Simulation summary

C2 Cl4 N3 P1 (#63), under an applied pressure of 2 GPa
functional: GW (G0W0@PBEsol)
calculated direct gap Eg,dir: 5.681 eV

C4H4N8O2 (P21/c)
functional: r2SCAN+D4
calculated direct gap Eg,dir: 2.525 eV

Fr2P3 (Fmmm)
functional: TM
calculated direct gap Eg,dir: 0.804 eV

demicheleite-(Br) (BiSBr) (Pnma), +3.6% biaxial strain in the (010) plane
functional: HSE06@PBE
calculated direct gap Eg,dir: 2.888 eV
expt.: BiSBr (Pnma): smallest direct gap 1.97 eV (nanostructure, diffuse reflectance)